Calculated properties

ZrOTe (P4/nmm)
functional: r2SCAN+rVV10
harmonic average of the effective mass of holes over crystal directions: 0.433 mₑ

LaSn6V6(10-11) surface (P6/mmm, no. 191), 8.4 Å slab
functional: BLYP
remark: doubtful: it includes the strain energy of another functional's geometry
surface formation energy: 0.8 J/m^2

InN3Sc2 (P4/nmm, no. 129)
functional: r2SCAN
volume per atom: 12 Å3/atom

Al5Ga3P5Sb3 (Pmm2, no. 25), substitutional B on the Al site (site 2 of 5), 1 in every 10 substituted
functional: HSE06
remark: doubtful: it includes the strain energy of another functional's geometry
substitutional energy: 1.9 eV

NbPd6Sc (P4/mmm, no. 123)
functional: PBEsol
calculated bandgap: 0.0 eV

Ag3CrS4 (I-42m, no. 121), substitutional Sb on the S site, 1 in every 16 substituted
functional: PBEsol+DMFT
largest long-lived d-shell local moment in the paramagnetic state: 1.784 μB
maximum short-time (τ = 0) d-shell moment: 2.460 μB

PdTiZn2(110) surface (F-43m, no. 216), 8.6 Å slab
functional: r2SCAN
electron work function: 4.4 eV

MoO3 (Pnna, no. 52), substitutional N on the O site (next to 2 Mo), 1 in every 24 substituted
functional: HSE06
calculated largest gap near EF: 1.708 eV
calculated gap between the highest occupied and lowest unoccupied levels: 1.708 eV
total spin moment per cell: 1 μB
maximum site-projected spin moment: 0.670 μB
experiment: undoped MoO3 (Pnma): band gap = 2.8 eV (powder, diffuse reflectance)

TiCoAl4 (Amm2), (010) surface, 5.9 Å film
functional: HSE06
remark: doubtful: it includes the strain energy of another functional's geometry
surface formation energy: 1.7 J/m^2

Al6InN8Sc (P3m1, no. 156), neutral missing N atom (site 6 of 8), 64-atom host supercell, chemical potentials taken from the elemental phases
functional: SevenNet-l3i5 (machine-learned potential)
formation energy E_f: 5.3 eV

Hf4Ni3P8 (P-4m2, no. 115), substitutional Zr on the Hf site (10-fold site), dopant: Zr, 25%
functional: HSE06
electronic DOS in a window of about ±0.4 eV centered on the Fermi energy: 0.243 states/eV per atom

Fe4NiPt3(110) surface (P4/mmm, no. 123), 9.4 Å slab
functional: PBEsol
electron work function: 5.0 eV